Compound & Space group & Case & Theory & Remark & Result & experimental value \\
\hline
C2 Co6 Mg1 Ti1 & P4/mmm & - & vdW-DF2 & doubtful: the average over energy may be far from the value at the Fermi level itself, and can even change the other way & DOS within ~0.2 eV of EF 0.431 states/eV per atom & - \\
Ca2 H4 Mg1 O10 P2 & P-1 & - & HSE06@PBE & - & theoretical electronic band gap 7.5 eV & - \\
In1 N2 Sc1 & Pm & uniaxial [100] strain of +3%, laterally clamped & PET-OMat-S (machine-learned potential) & - & strain energy Es 10.80 meV atom⁻¹; applied uniaxial stress (σ > 0 for tension) 9.149 GPa & - \\
Ga2 In1 Sb3 & C222 & - & DFT-PBEsol & - & bulk modulus 48 GPa & - \\
InGaAsSb & P3m1 & - & optB86b-vdW & doubtful: it includes the strain energy of another functional's geometry & formation energy from the elements -0.1 eV atom⁻¹ & - \\
H2 K1 Na1 Te2 & Pm & uniaxial [010] strain of +3.6%, laterally clamped & PBE+D3 & - & harmonic average of the effective mass of holes over crystal directions 0.671 mₑ & - \\
O4 Si1 Ti1 & C2 & - & PBE+U & - & theoretical Eg^dir 4.120 eV & - \\
Al1 Ti3 & I4/mmm & - & DFT-PBEsol & - & mean atomic volume 16 A^3/atom & Al1 Ti3 (P63/mmc): volume 16.72 Å³/atom (300 K, diffraction) \\
F2 K2 Mn2 O3 & C2/m & - & DFT-r2SCAN & - & net magnetization 0.9 μB per atom & - \\
cubic PbZrO3 & Pm-3m & - & DFT-r2SCAN & - & formation energy from the elements -2.7 eV atom⁻¹ & - \\
Mo1 Re1 S2 Se2 & P3m1 & - & LDA+SOC & - & electronic density of states at the Fermi level N(EF) 0.505 states/eV per atom & - \\
D03 Mn3Si & - & - & DFT-PBEsol & doubtful & net magnetization 0.3 μB per atom & - \\
Al3 B2 N6 Sc1 & P3m1 & - & PET-MAD-S 1.6 (machine-learned potential) & - & min. optical phonon freq. at Γ (imag. as negative) -74.49 cm-1 & - \\
inverse perovskite Ca3PbO & - & - & MACE-MPA-0 (machine-learned potential) & - & mean atomic volume 24 A^3/atom & volume 22.77 Å³/atom (diffraction) \\
InGaSe2 & - & sheet & HSEsol & - & theoretical electronic band gap 2.3 eV & - \\
Ag1 Au1 I2 & R3m & - & MACE-MPA-0 (machine-learned potential) & - & formation energy from the elements -0.2 eV atom⁻¹ & - \\